First-principles data

Cd4SeTe3 in I-42m
functional: r²SCAN
volume per atom: 33.6 Å³/atom

ordered Sb2Se1.5Te1.5, 2D form
functional: HSE06@PBE
calculated min. direct gap: 1.280 eV

GaTe, 2D form, +6% uniaxial strain in its plane, at right angles to a shortest lattice vector, other dimensions held
functional: GGA-PBE
calculated min. direct gap: 1.116 eV

VO2(R)
functional: PW91
magnetic moment per atom: 0.32 μB/atom

ordered Sb2S1.5Te1.5 in C2/m, no. 12
functional: PBE+D3(BJ)
E_form: -0.19 eV atom⁻¹

GeBi2Se2Te2, 2D form, +2% uniaxial strain in its plane, at right angles to a shortest lattice vector
functional: r²SCAN
remark: doubtful: the gap is so narrow that the bands may be crossed or inverted
calculated min. direct gap: 0.241 eV

ordered In1.5Al0.5O3 in R3, no. 146, -1.6% uniaxial strain along [0001]
functional: GGA-PBE
strain-induced change in total energy: 1.886 meV atom⁻¹
σ (uniaxial, tension positive): -2.989 GPa

spinel Cd2SnO4
functional: PBE+D3(BJ)
remark: doubtful: it includes the strain energy of another functional's geometry
relative energy vs. the Imma polymorph: 83.73 meV atom⁻¹

TaNbW2S8 in Cmmm, no. 65, +1.5% shear strain between [001] and [100]
functional: GFN1-xTB (tight binding)
D(E) averaged from about 0.4 eV below to about 0.4 eV above E_F: 0.643 states/eV per atom
strain-induced change in total energy: 0.938 meV atom⁻¹
shear stress: 1.060 GPa

Li6NBr3 in I4/m, no. 87
functional: PBEsol+D3(BJ)
volume per atom: 16.3 Å³/atom
experiment: Li6NBr3 (Fm-3m): volume = 17.59 Å³/atom (diffraction)

Bi3SbSe6, 2D form, -1% uniaxial strain in its plane, at right angles to a shortest lattice vector
functional: PBE0@PBE
E_vac − E_CBM: 4.50 eV

Na2PtO6 in R-3, no. 148
functional: PET-OMat-S (machine-learned potential)
elastic stiffness coefficient c11: 66.76 GPa
elastic stiffness coefficient c12: 48.62 GPa
elastic stiffness coefficient c13: 61.63 GPa
elastic stiffness coefficient c33: 132.6 GPa
elastic stiffness coefficient c44: 20.42 GPa

orthorhombic tridymite (SiO2) in C2221, no. 20
functional: rigid-ion Morse (force field)
lowest Γ-point phonon frequency excluding acoustic modes (imaginary reported as negative): 33.30 cm^-1

Cr3SiO8 in Pmmm, no. 47, +1.6% uniaxial strain along [001]
functional: PET-OMat-S (machine-learned potential)
strain-induced change in total energy: 2.944 meV atom⁻¹
σ (uniaxial, tension positive): 6.183 GPa

ReCoNiAl in P4mm, on the lattice of FeCoNiAl
functional: GGA-PBEsol
magnetic moment per atom: 0.10 μB/atom

ZrSnO4 in C2, no. 5, +0.5% biaxial strain in the (001) plane
functional: r²SCAN
strain-induced change in total energy: -0.071 meV atom⁻¹
average in-plane stress (tensile positive): 0.096 GPa